Computed values

[DFT-LDA] aluminum [Fm-3m, #225]: volume = 16 A^3/atom [experiment: volume 16.41 Å³/atom (diffraction)]
[r2SCAN meta-GGA] Sr2Mo2CP2 [C2/m], +1% biaxial strain in the (100) plane: volume = 20 A^3/atom
[PET-OMat-S (machine-learned potential)] AuPTe [Cm, #8], uniaxial strain ∥ [010]: -1.2% (remark: doubtful: it relaxed to a cell whose proportions differ from the given one's by over 8%): volume = 24 A^3/atom
[DFT (PBEsol)] NbCoGe [Pnma, #62], uniaxial strain ∥ [001]: +2.25%: volume = 14 A^3/atom
[CHGNet 0.3.0 (machine-learned potential)] Ag2InSbSe4 [I-4m2]: volume = 24 A^3/atom
[PET-MAD-S 1.6 (machine-learned potential)] Sc4SiGeS2 [Cmmm, #65]: volume = 19 A^3/atom
[HSE06+D3] CaMgP2Te3Se3 [P1]: volume = 29 A^3/atom
[HSE06 hybrid DFT] MgLiCuSiSTe3 [P1, #1]: volume = 26 A^3/atom
[DFT (PBEsol)] SnGe5Se5Te [P2/m, #10], at 3 GPa: volume = 22 A^3/atom
[r2SCAN meta-GGA] Pt2Pd5 [C2/m, #12]: volume = 15 A^3/atom
[DFT (PBEsol)] Y2IrNi3 [R-3m, #166]: volume = 15 A^3/atom
[r2SCAN meta-GGA] KRhSe2 [R-3m, #166]: volume = 23 A^3/atom